First-principles data

Mg2IrAl3 [P63/mmc] by DFT (r2SCAN) -> mass per unit volume 5.358 g/cm3, mean nearest-neighbour distance 2.721 angstrom, a-axis length 5.225 angstrom, c-axis length 8.436 angstrom, mean bond length between the Ir site and its 6 nearest neighbours 2.583 angstrom
titanium diselenide (TiSe2) [Fd-3m] by DFT (r2SCAN) -> mass per unit volume 5.045 g/cm3, mean nearest-neighbour distance 2.561 angstrom, a-axis length 10.27 angstrom, mean bond length between the Se site and its 3 nearest neighbours 2.561 angstrom; vs measured: TiSe2 (hexagonal, P-3m1): density = 5.26 g/cm³
Ti3In [I4/mmm] by DFT (r2SCAN) -> mass per unit volume 5.961 g/cm3, mean nearest-neighbour distance 2.865 angstrom, a-axis length 4.052 angstrom, c-axis length 8.771 angstrom, smallest separation between any indium atom and another atom 2.865 angstrom
KCl2 [I4/mmm] by hybrid DFT (HSE06) -> mass per unit volume 1.719 g/cm3, mean nearest-neighbour distance 2.703 angstrom, a-axis length 4.417 angstrom, c-axis length 21.78 angstrom, mean bond length between the K site and its 5 nearest neighbours 3.139 angstrom
NaLaVO4 [P4/nmm] by DFT (r2SCAN) (remark: not the ground state) -> mass per unit volume 5.126 g/cm3, mean nearest-neighbour distance 2.044 angstrom, a-axis length 3.766 angstrom, c-axis length 12.64 angstrom, mean bond length between the V site and its 5 nearest neighbours 1.881 angstrom
Pd3InSnSe2 [R-3m] by DFT-PBEsol -> mass per unit volume 8.747 g/cm3, mean nearest-neighbour distance 2.573 angstrom, a-axis length 5.742 angstrom, c-axis length 14.18 angstrom, mean bond length between the Pd site and its 2 nearest neighbours 2.451 angstrom
KGaSnSeS3 [P1] by hybrid DFT (HSE06) -> mass per unit volume 3.224 g/cm3, mean nearest-neighbour distance 2.441 angstrom, a-axis length 6.483 angstrom, b-axis lattice constant 6.539 angstrom, c-axis length 6.604 angstrom, mean bond length between the Sn site and its 4 nearest neighbours 2.446 angstrom
Os2Se5 [C2/m] by DFT (r2SCAN) -> mass per unit volume 7.757 g/cm3, mean nearest-neighbour distance 2.378 angstrom, a-axis length 11.39 angstrom, b-axis lattice constant 4.806 angstrom, c-axis length 7.837 angstrom, conventional-cell β 129.3 °
ordered AgGaS0.5Se1.5 [C2] by hybrid DFT (HSE06) -> mass per unit volume 5.347 g/cm3, mean nearest-neighbour distance 2.412 angstrom, a-axis length 12.35 angstrom, b-axis lattice constant 6.003 angstrom, c-axis length 5.922 angstrom, conventional-cell β 118.0 °
CaRu2S2O4 [C2] by DFT-PBEsol (remark: doubtful) -> mass per unit volume 4.692 g/cm3, mean nearest-neighbour distance 2.058 angstrom, a-axis length 5.473 angstrom, b-axis lattice constant 9.398 angstrom, c-axis length 5.145 angstrom, conventional-cell β 97.95 °
AlRhPdZn [F-43m] by DFT (r2SCAN) -> mass per unit volume 9.223 g/cm3, mean nearest-neighbour distance 2.603 angstrom, a-axis length 6.012 angstrom, mean bond length between the Al site and its 8 nearest neighbours 2.603 angstrom
Zr2Zn2GaGe [P-6m2] by DFT (r2SCAN) -> mass per unit volume 7.400 g/cm3, mean nearest-neighbour distance 2.602 angstrom, a-axis length 4.213 angstrom, c-axis length 6.651 angstrom, mean bond length between the Ge site and its 3 nearest neighbours 2.432 angstrom
V8Pd [I4/mmm] by DFT (r2SCAN) -> mass per unit volume 7.089 g/cm3, mean nearest-neighbour distance 2.547 angstrom, a-axis length 8.890 angstrom, c-axis length 3.046 angstrom, mean first-shell distance at the V site 2.691 angstrom
SnPb2SSe2 [P-3m1] by DFT (r2SCAN) -> mass per unit volume 7.193 g/cm3, mean nearest-neighbour distance 3.005 angstrom, a-axis length 4.285 angstrom, c-axis length 10.50 angstrom, mean bond length between the Sn site and its 6 nearest neighbours 3.013 angstrom
tellurium dioxide (TeO2) [P42/mbc] by r2SCAN+D3(BJ) -> mass per unit volume 5.457 g/cm3, mean nearest-neighbour distance 1.874 angstrom, a-axis length 8.526 angstrom, c-axis length 5.344 angstrom, mean bond length between the Te site and its 3 nearest neighbours 1.906 angstrom; vs measured: TeO2 (paratellurite, P41212): density = 5.9 g/cm³ (single crystal, 293 K)
VNbP2 [P-3m1] by DFT (r2SCAN) -> mass per unit volume 5.817 g/cm3, mean nearest-neighbour distance 2.437 angstrom, a-axis length 3.256 angstrom, c-axis length 6.398 angstrom, mean bond length between the Nb site and its 6 nearest neighbours 2.535 angstrom
Nb6VZn [I4/mmm] by DFT (r2SCAN) -> mass per unit volume 8.203 g/cm3, mean nearest-neighbour distance 2.787 angstrom, a-axis length 4.629 angstrom, c-axis length 12.73 angstrom, mean bond length between the V site and its 8 nearest neighbours 2.786 angstrom
ordered Ba2Si0.75Ge0.25O4 [Pm] by hybrid DFT (HSE06) -> mass per unit volume 5.511 g/cm3, mean nearest-neighbour distance 1.941 angstrom, a-axis length 7.517 angstrom, b-axis lattice constant 5.844 angstrom, c-axis length 10.37 angstrom, conventional-cell β 90.03 °
ordered In0.2Ga0.8P0.6As0.4 [Imm2] by hybrid DFT (HSE06) -> mass per unit volume 4.718 g/cm3, mean nearest-neighbour distance 2.399 angstrom, a-axis length 3.983 angstrom, b-axis lattice constant 19.92 angstrom, c-axis length 5.645 angstrom, mean bond length between the Ga site and its 4 nearest neighbours 2.419 angstrom
Be6S5O [P31m] by hybrid DFT (HSE06) -> mass per unit volume 2.489 g/cm3, mean nearest-neighbour distance 1.912 angstrom, a-axis length 5.724 angstrom, c-axis length 5.418 angstrom, O–neighbour distance averaged over the 4 closest atoms 1.709 angstrom, S–neighbour distance averaged over the 4 closest atoms 2.102 angstrom
Pt8AgAu [P2/m] by DFT-PBEsol -> mass per unit volume 20.21 g/cm3, mean nearest-neighbour distance 2.765 angstrom, a-axis length 4.789 angstrom, b-axis lattice constant 2.770 angstrom, c-axis length 11.66 angstrom, conventional-cell β 97.87 °
MgLaCu2P2 [P-3m1] by DFT-PBEsol -> mass per unit volume 5.727 g/cm3, mean nearest-neighbour distance 2.506 angstrom, a-axis length 3.972 angstrom, c-axis length 7.473 angstrom, mean bond length between the Cu site and its 7 nearest neighbours 2.633 angstrom
CdAu2F8 [C2/m] by r2SCAN+rVV10 -> mass per unit volume 6.777 g/cm3, mean nearest-neighbour distance 1.954 angstrom, a-axis length 9.445 angstrom, b-axis lattice constant 6.544 angstrom, c-axis length 5.315 angstrom, conventional-cell β 100.9 °
Y3IrCu2Al3 [P-62m] by DFT (r2SCAN) -> mass per unit volume 6.388 g/cm3, mean nearest-neighbour distance 2.738 angstrom, a-axis length 7.145 angstrom, c-axis length 3.922 angstrom, mean bond length between the Cu site and its 9 nearest neighbours 2.869 angstrom
LuPt2Si2 [I4/mmm] by DFT-PBEsol -> mass per unit volume 12.53 g/cm3, mean nearest-neighbour distance 2.507 angstrom, a-axis length 4.102 angstrom, c-axis length 9.789 angstrom, mean bond length between the Pt site and its 8 nearest neighbours 2.667 angstrom; vs measured: a = 4.095, c = 9.939 Å (diffraction)
LiTa2NbO8 [C2] by DFT (r2SCAN) -> mass per unit volume 7.118 g/cm3, mean nearest-neighbour distance 1.912 angstrom, a-axis length 9.438 angstrom, b-axis lattice constant 11.57 angstrom, c-axis length 5.038 angstrom, conventional-cell β 90.84 °
MgWRu2 [P4/mmm] by DFT (r2SCAN) -> mass per unit volume 11.44 g/cm3, mean nearest-neighbour distance 2.658 angstrom, a-axis length 3.087 angstrom, c-axis length 6.253 angstrom, mean bond length between the W site and its 8 nearest neighbours 2.630 angstrom
Ta3NbSe8 [R-3m] by r2SCAN+D3(BJ) -> mass per unit volume 7.810 g/cm3, mean nearest-neighbour distance 2.590 angstrom, a-axis length 6.966 angstrom, c-axis length 19.24 angstrom, Ta–neighbour distance averaged over the 6 closest atoms 2.589 angstrom, Nb–neighbour distance averaged over the 6 closest atoms 2.602 angstrom
AuInTe2 [P1] by r2SCAN+D3(BJ) -> mass per unit volume 7.678 g/cm3, mean nearest-neighbour distance 2.717 angstrom, a-axis length 4.406 angstrom, b-axis lattice constant 7.630 angstrom, c-axis length 8.267 angstrom, In–neighbour distance averaged over the 5 closest atoms 2.902 angstrom
Sr2AuN [R-3m] by hybrid DFT (HSE06) -> mass per unit volume 6.525 g/cm3, mean nearest-neighbour distance 2.784 angstrom, a-axis length 3.878 angstrom, c-axis length 22.64 angstrom, mean bond length between the Sr site and its 3 nearest neighbours 2.611 angstrom
ordered Ca2Ta0.5Nb0.5N3 [C2] by DFT (r2SCAN) -> mass per unit volume 5.573 g/cm3, mean nearest-neighbour distance 2.202 angstrom, a-axis length 5.675 angstrom, b-axis lattice constant 9.831 angstrom, c-axis length 5.857 angstrom, conventional-cell β 109.1 °
BN [P-6m2] by r2SCAN+rVV10 -> mass per unit volume 2.357 g/cm3, mean nearest-neighbour distance 1.445 angstrom, a-axis length 2.502 angstrom, c-axis length 6.449 angstrom, smallest separation between any boron atom and another atom 1.445 angstrom; vs measured: a = 2.504, c = 6.661 Å (α, hexagonal); BN (phase not stated): density = 2.25 g/cm³ (300 K)